Formula; Symmetry; System; Method; Remark; Result; observed
WHfO4; Cmmm; -; r2SCAN+rVV10; the magnetic order is undecided; "largest atomic moment 0.92 μB; magnetisation 0.00 T; size of the spin polarisation at Fermi level 0.00 %; lead of parallel spins over the best other order -3 meV per magnetic atom"; -
SmKP2S6; P21; -; r2SCAN+rVV10; -; volume 23.5 Å³ per atom; -
Al15Cu16BiSe16S16; C2; -; r2SCANh; -; theoretical band gap 2.20 eV; -
Ga2Mn; P4/mmm; -; DFT (r2SCAN); -; "largest atomic moment 3.45 μB; magnetisation 0.00 T; size of the spin polarisation at Fermi level 0.00 %; lead of parallel spins over the best other order -6 meV per magnetic atom"; -
Ga2Be3Nb3(0 1 0) surface; Cmcm; -; DFT (r2SCAN); on (010), with the saddle 0.74 eV below the gas; barrier to splitting gaseous H2O in r2SCAN 0.00 eV; -
PaAs; Fm-3m; -; r2SCAN+rVV10; -; bulk modulus 127 GPa; -
ZrFeP; Pnma; -; r2SCAN+rVV10; -; volume 14.4 Å³ per atom; -
SnV5; Cmmm; -; DFT (PBEsol); -; "mean surface energy of the equilibrium shape 2.22 J/m²; share of the equilibrium shape on its main form of face 34 %; flatness of the equilibrium shape 1.075; elongation of the equilibrium shape 1.08; sphericity of the equilibrium shape 0.95; formation energy of a 5 nm particle 0.202 eV per atom"; -
Ru5Hf4Dy; R-3m; -; DFT (r2SCAN); -; volume 17.3 Å³ per atom; -
Al4Tb; Imma; -; DFT (r2SCAN); -; energy of formation -0.37 eV per atom; -
Pt5CaSi12; C2/m; -; DFT (r2SCAN); -; bulk modulus 143 GPa; -
Ga2HgSe2; R-3m; -; optB86b-vdW; -; energy of formation -0.42 eV per atom; -
SnCd2SiAs4; I-4; -; hybrid DFT (HSE06); -; "theoretical least direct gap 0.92 eV; theoretical band gap with spin-orbit coupling 0.84 eV"; -
SrPd5; P6/mmm; -; DFT (r2SCAN); -; net moment 0.00 μB per atom; -
ZnSnSbP; Cc; -; an optimally tuned hybrid with spin-orbit coupling; -; theoretical band gap 0.82 eV; -
koechlinite (MoBi2O6); -; -; hybrid DFT (HSE06); -; theoretical band gap 3.10 eV; band gap = 2.54 eV (orthorhombic Aurivillius, powder, UV-vis diffuse reflectance)
ZnDyKO3(0 1 0) surface; Cmcm; -; DFT (r2SCAN); 4f levels left out; ionization potential 3.78 eV; -
Sn2Bi2Se5; P-3m1; -; r2SCAN+rVV10; -; volume 28.1 Å³ per atom; -
Cu3Pd4Si; I4/mmm; -; DFT (r2SCAN); -; "adsorption energy of H by r2SCAN -0.44 eV; adsorption energy of S by r2SCAN -1.662 eV; adsorption energy of H less that of S by r2SCAN 1.22 eV"; -
Sr3Ga2O6; P21; -; r2SCAN+rVV10; -; energy of formation -2.66 eV per atom; -
Hf3Sr2S8; C2/m; -; DFT (r2SCAN); -; theoretical band gap 2.04 eV; -
orthorhombic perovskite barium metatitanate(1 0 0) surface; -; -; r2SCAN+rVV10; -; surface energy 1.34 J/m²; -
In2TeSe4; I4/m; substitutional Ti impurity at the Te site; r2SCAN+rVV10, against HSE06's band edges; -; "defect's donor level, below the conduction-band bottom 1.06 eV; defect's deepest level, from the nearer band edge 0.99 eV"; -
RuGe; P213; -; HSE06+D3; -; "theoretical least direct gap 0.72 eV; theoretical band gap with spin-orbit coupling 0.53 eV; density 10.66 g/cm³; energy above competing phases -68 meV/atom"; band gap = 0.15 eV (B20 cubic, ceramic, electrical resistivity)